MS-PBEl run on La6Te4SO (C2/m) finished: calculated bandgap = 0.00 eV
HSE06 run on Hg2MgSSe2 (P3m1) finished: density of electronic states g(E) within roughly 0.2 eV on either side of the Fermi level = 0.200 states/eV per atom
GGA-PBEsol run on ordered Zr0.5Ti0.5Si (Pmn21) finished: elastic-constant Debye temperature TD = 583.7 K
optPBE-vdW run on Cl6LaRb3 (R-3) (remark: doubtful) finished: mh* (harmonic average over directions) = 5.685 m0
r²SCAN run on ordered In0.75Al0.25P0.25As0.75 (Pmm2), pressure: 2 GPa finished: V/N = 25.5 Å3/atom
PET-OMAD-S (machine-learned potential) run on BGa4NP4 (R3m) finished: formation enthalpy = -0.22 eV atom⁻¹
MACE-MPA-0 (machine-learned potential) run on TiAl2 (Cmmm), +4.5% shear strain between [100] and [001] finished: E_strained − E_unstrained = 11.36 meV/atom, σ_shear = 5.141 GPa
r²SCAN run on Te2Ti6Zn (P-62m) (remark: doubtful: the average over energy may be far from the value at the Fermi level itself, and can even change the other way) finished: density of electronic states g(E) within roughly 0.2 eV on either side of the Fermi level = 0.676 states/eV per atom
GGA-PBEsol run on NiSi (C2/m), on the lattice of PtSi finished: calculated bandgap = 0.00 eV; vs expt.: unstrained NiSi (Pnma): band gap = 0 eV (metallic, no gap)
PET-OMAD-S (machine-learned potential) run on Cu2ZnSnSe4 (I-42m) finished: bulk modulus B0 = 63 GPa
GGA-PBEsol run on In3S3Sb (Cm) finished: density of electronic states g(E) within roughly 0.2 eV on either side of the Fermi level = 0.042 states/eV per atom
HISS run on lithia (Pnma), -0.5% [010] uniaxial strain finished: calculated bandgap = 8.66 eV; vs expt.: unstrained Li2O (Fm-3m): optical gap = 6.6 eV (optical absorption)
r²SCAN run on AlAs3Ga2 (C2221) finished: calculated direct band gap = 1.469 eV
r²SCAN run on Al3MnRh2 (P4/mmm) finished: total magnetic moment per atom = 0.45 μB per atom
PET-MAD-S 1.6 (machine-learned potential) run on tin(IV) sulfide (Pbca), constrained to the ZrS2 lattice (remark: without LO-TO splitting) finished: top zone-centre optical mode = 371 cm^-1; vs expt.: unstrained SnS2 (P-3m1): highest zone-centre phonon = 339 cm⁻¹ (single crystal, room-temperature far-infrared reflectivity)
GGA-PBEsol run on Mo2P4TaTi (Pmm2) finished: elastic-constant Debye temperature TD = 562.0 K
GGA-PBEsol run on BaS3Si (C2/m) finished: lowest q = 0 optical phonon frequency ν_opt (minus sign if imaginary) = 56.10 cm^-1, mean clamped-ion dielectric constant = 5.320, n_avg (long-wavelength limit, mean over directions) = 2.307
HSE06 run on AlCuHg2SSe3 (Cm) finished: calculated bandgap = 1.02 eV
PET-OMat-S (machine-learned potential) run on B2Ru2Tb (I4/mmm), -1.5% [110] uniaxial strain finished: lowest q = 0 optical phonon frequency ν_opt (minus sign if imaginary) = 95.34 cm^-1
rVV10 run on ordered Hf0.5Ti0.5Se2 (P2/m), (100) plane strained biaxially by +2% finished: V/N = 24.8 Å3/atom
HSE06@PBE run on GaIn2N3 (P-3m1), (0001) plane strained biaxially by +1% finished: calculated bandgap = 1.20 eV
r²SCAN+D3(BJ) run on orthorhombic copper germanate, -1.5% axial strain along [010] at fixed cross-section (remark: not the ground state; without LO-TO splitting) finished: top zone-centre optical mode = 870 cm^-1; vs expt.: unstrained CuGeO3 (orthorhombic, Pmma): highest zone-centre phonon = 880 cm⁻¹ (powder, 300 K, FT-Raman spectroscopy)
GGA-PBEsol run on CuLa2LiO2Se2 (P-4m2) finished: V/N = 17.7 Å3/atom
GGA-PBEsol run on KO2PdRb (C2/m) finished: V/N = 16.7 Å3/atom
r²SCAN+D3(BJ)-ATM run on ordered MgZn0.5Cd0.5PtO4 (Imm2) (remark: doubtful: it includes the strain energy of another functional's geometry) finished: formation enthalpy = -1.59 eV atom⁻¹
HSE06+D3 run on AuAsS2 (Pm) (remark: without LO-TO splitting) finished: top zone-centre optical mode = 448 cm^-1
GGA-PBEsol run on CuInSSe (Cc) finished: V/N = 22.3 Å3/atom
TPSS run on GaBr2I (P63/mmc), -1% biaxial strain in the (11-20) plane finished: calculated bandgap = 1.14 eV
PET-OMat-S (machine-learned potential) run on AgTi4 (I4/mmm) (remark: without LO-TO splitting) finished: top zone-centre optical mode = 252 cm^-1
BLYP run on AsSnSr (P21/m) finished: calculated bandgap = 0.00 eV
r²SCAN run on Ge4PbSn (Imm2) finished: density of electronic states g(E) within roughly 0.2 eV on either side of the Fermi level = 0.125 states/eV per atom
GGA-PBEsol run on O6Rb4SSe (P3m1) finished: bulk modulus B0 = 26 GPa